First-principles data

According to hybrid DFT (HSE06), ScAl<sub>2</sub>N<sub>3</sub> (space group Cmc2<sub>1</sub>) has a heat of formation of -1.58 eV atom⁻¹. At the DFT (PBE) level, Ti6O (space group P-31c) shows an atomic volume of 15.4 Å^3/atom. When it is measured, the volume is 15.49 Å³/atom (diffraction).